{"compound": "monoclinic Bi4HgS2I2", "space_group": "C2/m", "method": "r2SCAN+D4", "atomic volume [Å³/atom]": 35.3}
{"compound": "monoclinic Na3TlF6", "space_group": "P21/c", "method": "r²SCAN", "high-frequency dielectric constant": 2.13, "lowest zone-centre optical mode frequency [1/cm]": -45, "highest phonon frequency at Γ with the non-analytical term correction [1/cm]": 488}
{"compound": "hexagonal CsZnSb", "space_group": "P63/mmc", "method": "DD-RSH-CAM with spin-orbit coupling", "calculated VBM–CBM gap [eV]": 1.02}
{"compound": "YAgS2", "space_group": "I41md", "method": "HSE06", "calculated VBM–CBM gap [eV]": 1.88}
{"compound": "K2Cu3Se3", "space_group": "P-62m", "method": "r²SCAN", "formation enthalpy [eV/atom]": -0.65}
{"compound": "KPbSnH", "space_group": "P3m1", "method": "r2SCAN+rVV10", "calculated VBM–CBM gap [eV]": 0.37}
{"compound": "cubic perovskite caesium calcium bromide", "method": "r²SCAN", "pressure dependence of the mean index of refraction d⟨n⟩/dP [10⁻³ per GPa]": 21.26, "stress-optical constant C_max [per TPa]": 3.09, "maximum acousto-optic figure of merit M2 for longitudinal waves [10⁻¹⁵ s³/kg]": 9.20}
{"compound": "monoclinic mercury(I) sulfate", "space_group": "P2/c", "measured": "volume = 16.61 Å³/atom (diffraction)", "method": "r²SCAN", "atomic volume [Å³/atom]": 16.9}
{"compound": "tetragonal SrTiN2", "space_group": "P4/nmm", "method": "r2SCAN+rVV10", "ε(0)": 24.3}
{"compound": "cubic scandium trifluoride", "space_group": "Pm-3m", "measured": "refractive index = 1.4 (single crystal, refractometry at 589 nm)", "method": "r2SCAN, of the electrons alone, at long wavelengths", "refractive index n": 1.457, "birefringence Δn": 0.000}
{"compound": "monoclinic NaSrMoN3", "space_group": "Cc", "method": "at 0 K, r2SCAN", "largest clamped electro-optic coefficient [pm/V]": 6.38, "maximum clamped electro-optic figure of merit n³r [pm/V]": 63.3, "highest ratio of constant-strain n³r to relative permittivity along the field [pm/V]": 6.83}
{"compound": "KPb2Br5", "space_group": "I4/mcm", "method": "r2SCAN+rVV10", "atomic volume [Å³/atom]": 30.8}
{"compound": "orthorhombic Ba2BiO2(AsO4)", "space_group": "Cmc21", "method": "PBEsol", "minimum principal strain per unit electric field along the polar axis [pC/N]": -0.6, "max. thickness-shear k² [%]": 3.1, "highest e31,f of a substrate-clamped film [C/m2]": 0.41, "(e31,f²/ε)_max [GPa]": 1.5}
{"compound": "hexagonal Cs6CdTe4", "space_group": "P63mc", "method": "r2SCAN+rVV10", "highest piezoelectric coupling k² for thickness-longitudinal vibration [%]": 15.1, "maximum longitudinal piezoelectric constant e33 [C/m2]": 0.38, "highest e31,f of a substrate-clamped film [C/m2]": 0.53}
{"compound": "BaSrGa2", "space_group": "Amm2", "method": "r²SCAN", "atomic volume [Å³/atom]": 33.7}
{"compound": "trigonal cesium antimony bromide", "space_group": "P-3m1", "method": "r2SCAN+rVV10", "formation enthalpy [eV/atom]": -1.35}
{"compound": "orthorhombic palladium diselenide", "space_group": "Pnnm", "measured": "PdSe2 (distorted pyrite-type orthorhombic, Pbca): density = 6.77 g/cm³", "method": "r²SCAN", "crystallographic density Dx [g/cm³]": 6.26, "cohesive energy Ec [eV/atom]": 3.33}
{"compound": "trigonal Cu2MgTe2", "space_group": "P-3m1", "method": "r2SCAN+rVV10", "atomic volume [Å³/atom]": 21.5}
{"compound": "rutile stannic oxide", "measured": "electronic permittivity = 3.92 (rutile, low temperature)", "method": "r²SCAN", "high-frequency dielectric constant": 4.09}
{"compound": "cubic Ba2GaSbO6", "space_group": "Fm-3m", "method": "the Wannier-Mott model (on r2SCAN's masses and permittivity)", "remark": "by the Wannier-Mott model", "calculated Eb of the optical-gap exciton [eV]": 0.10}
{"compound": "tetragonal In2Te", "space_group": "I4/mmm", "method": "r2SCAN+rVV10", "atomic volume [Å³/atom]": 28.6}
{"compound": "orthorhombic La2BeO4", "space_group": "Pnma", "method": "r²SCAN", "atomic volume [Å³/atom]": 15.3}
{"compound": "tetragonal lead-tin yellow type I", "space_group": "P42/mbc", "method": "r²SCAN", "crystallographic density Dx [g/cm³]": 8.06, "energy above the lowest-energy combination of other phases [meV/atom]": -24, "cohesive energy Ec [eV/atom]": 4.43}
{"compound": "RbHTeO3", "space_group": "P1", "system": "wavelength: 1064", "method": "at 1064 nm, r2SCAN carried to HSE06's gap by Miller's rule", "largest effective NLO coefficient among phase-matching directions at 1064 nm [pm/V]": 1.47, "nonlinear optical figure of merit d²/n³ for phase matching at 1064 nm [pm²/V²]": 0.53, "powder SHG coefficient at 1064 nm [pm/V]": 3.56, "maximum SHG coefficient d for parallel pump and harmonic polarizations at 1064 nm [pm/V]": 8.27}